r²SCAN predicts that SrAl2ZrO6 in P4/mmm (at 6 GPa) has a lattice parameter along the a axis of 3.652 Å, a c of 7.308 Å, a theoretical density of 5.603 g cm⁻³, an average nearest-neighbour interatomic distance of 1.963 Å, a shortest center-to-vertex distance in the Al coordination polyhedron of 1.808 Å and a longest Al bond length in the first coordination shell of 1.846 Å.
PBEsol predicts that CaPd₅ in P6/mmm (-1.6% biaxial strain in the (0001) plane) has a lattice parameter along the a axis of 5.173 Å, a c of 4.436 Å, a theoretical density of 9.241 g cm⁻³, an average nearest-neighbour interatomic distance of 2.682 Å, a shortest center-to-vertex distance in the Ca coordination polyhedron of 2.987 Å and a longest Ca bond length in the first coordination shell of 3.407 Å. As measured, unstrained CaPd5 (P6/mmm) has a = 5.147, c = 4.224 Å (diffraction).